| compound | symmetry | system | experimental value | method | remark | result |
|---|---|---|---|---|---|---|
| FeNi | Pmma | - | FeNi (L1_0, P4/mmm): magnetic anisotropy constant 1.3 MJ/m³ (298 K); FeNi (alloy, Fm-3m): ordered moment 2.6 μB (for Fe, neutron diffuse scattering) | LDA | - | average DOS within approximately ±0.2 eV of the Fermi level 1.222 states/eV per atom; average Fermi velocity 2.219 10⁵ m/s; near-EF spin polarization 19.04 %; maximum local spin moment 2.071 μ_B; magnetocrystalline anisotropy K per atom (K > 0 for an easy axis) 0.000 meV per atom; E_MCA/V (easy axis positive) -0.002 MJ/m³ |
| Mg4ZrAg5 | P4/mmm | +1% biaxial strain in the (110) plane, other dimensions held | - | r²SCAN+rVV10 | - | average DOS within approximately ±0.2 eV of the Fermi level 0.467 states/eV per atom |
| NbSSe | R3m | - | - | optB86b-vdW | - | average DOS within approximately ±0.2 eV of the Fermi level 1.001 states/eV per atom |
| Sc2Ti6N | #225 | uniaxially strained by +3% along [001] | - | HSE06 | - | average DOS within approximately ±0.2 eV of the Fermi level 0.879 states/eV per atom |
| La5SeP4 | #166 | - | - | AM05 | - | average DOS within approximately ±0.2 eV of the Fermi level 0.255 states/eV per atom |
| Al | #166 | - | - | BEEF-vdW | - | average DOS within approximately ±0.2 eV of the Fermi level 0.412 states/eV per atom; average Fermi velocity 12.47 10⁵ m/s |
| Mn2W5 | #12 | constrained to the V2W5 lattice | - | PBEsol | - | average DOS within approximately ±0.2 eV of the Fermi level 0.976 states/eV per atom; near-EF spin polarization 47.06 %; maximum local spin moment 1.277 μ_B |
| Ti3Co3GeSi2 | #174 | +3% uniaxial deformation along [0001], cell otherwise fixed | - | PBEsol | - | average DOS within approximately ±0.2 eV of the Fermi level 0.722 states/eV per atom; strain energy 9.923 meV per atom; uniaxial stress σ (positive in tension) 8.426 GPa |
| V3Pd2Pt | P4/mmm | - | - | mBEEF | doubtful: the pseudopotential, basis or grid may have caused an error | average DOS within approximately ±0.2 eV of the Fermi level 0.723 states/eV per atom |
| MnCuZn6 | #225 | - | - | vdW-DF-C09 | not the ground state | average DOS within approximately ±0.2 eV of the Fermi level 0.430 states/eV per atom; near-EF spin polarization -5.56 %; maximum local spin moment 2.421 μ_B |
| IrSn2 | #225 | (001)-plane biaxial strain: +1.6%, cell clamped out of plane | - | BLYP | - | average DOS within approximately ±0.2 eV of the Fermi level 0.493 states/eV per atom; average Fermi velocity 6.665 10⁵ m/s; strain energy 7.151 meV per atom; average in-plane stress (σxx + σyy)/2 (tensile > 0) 2.927 GPa |
| Mg5Pd4Co | #123 | - | - | LDA | - | average DOS within approximately ±0.2 eV of the Fermi level 0.451 states/eV per atom |